Simulation summary

Sn$_4$Al$_2$Sr$_3$ (C2/m) by PET-OMat-S (machine-learned potential) => B$_0$ 34 GPa
FeIrSr (Imma) by SevenNet-0 (machine-learned potential) => B$_0$ 74 GPa
MgFe2O4 (Imma) by DFT (r2SCAN) => B$_0$ 183 GPa; vs measured: MgFe2O4 (alloy, Fd-3m): bulk modulus = 176.3 GPa (ultrasonics at 300 MPa)
ZnCuCaGe$_2$ (I$\bar{4}$m2) by DFT (PBEsol) => B$_0$ 79 GPa
HgBeSiSe$_4$ (I$\bar{4}$), constrained to the BeHgGeSe$_4$ lattice by DFT (r2SCAN) => B$_0$ 41 GPa
Co$_2$BaSi (P6$_3$/mmc) by MACE-MPA-0 (machine-learned potential) => B$_0$ 86 GPa
HgZn$_2$S$_2$Te (Cm), constrained to the Cd$_2$HgS$_2$Te lattice by DFT (PBEsol) => B$_0$ 27 GPa
PtSnS$_2$Se$_2$ (Pm) by MACE-MPA-0+D3(BJ) (machine-learned potential) (remark: doubtful: it relaxed to a cell whose proportions differ from the given one's by over 8%) => B$_0$ 45 GPa
IrLiS$_2$ (P$\bar{3}$m1) by MACE-MPA-0+D3(BJ) (machine-learned potential) => B$_0$ 70 GPa
Tl$_2$S (P$\bar{3}$m1) by DFT-LDA (remark: doubtful: it relaxed to a cell whose proportions differ from the given one's by over 8%) => B$_0$ 28 GPa
Au$_7$Al (P2/m) by EAM (force field) => B$_0$ 149 GPa
CdAg$_2$AuSc$_4$ (R$\bar{3}$m) by hybrid DFT (HSE06) => B$_0$ 87 GPa
Pb$_3$Ru$_4$Mn (I4/mmm) by DFT (PBEsol) => B$_0$ 176 GPa
MgGe2O5 (P-1) by MACE-MPA-0 (machine-learned potential) => B$_0$ 138 GPa
AlZnTi (P6$_3$/mmc) by hybrid DFT (HSE06) => B$_0$ 117 GPa
FeV$_3$Ti$_2$ (R$\bar{3}$m) by DFT (r2SCAN) => B$_0$ 182 GPa
AlBAs$_2$ (R3m) by PET-MAD-S 1.6 (machine-learned potential) => B$_0$ 92 GPa
CaSrNI (P6$_3$mc) by BEEF-vdW => B$_0$ 44 GPa
Zn$_2$V$_6$N (P4/mmm) by SevenNet-0 (machine-learned potential) => B$_0$ 189 GPa
chalcopyrite GaCuS$_2$ by DFT (PBEsol) => B$_0$ 87 GPa; vs measured: bulk modulus = 96 GPa (chalcopyrite)
CoPtPd2 (Pmmm) by hybrid DFT (HSE06) => B$_0$ 181 GPa
MgLi2SiSe4 (I-42m) by PET-OMAD-S (machine-learned potential) => B$_0$ 37 GPa
Ba$_5$As$_2$OTe (P4/mmm), constrained to the Ba$_5$Sb$_2$OTe lattice by DFT (PBEsol) => B$_0$ 28 GPa
Sn$_2$Se (P6$_3$/mmc) by PET-MAD-S 1.6 (machine-learned potential) => B$_0$ 46 GPa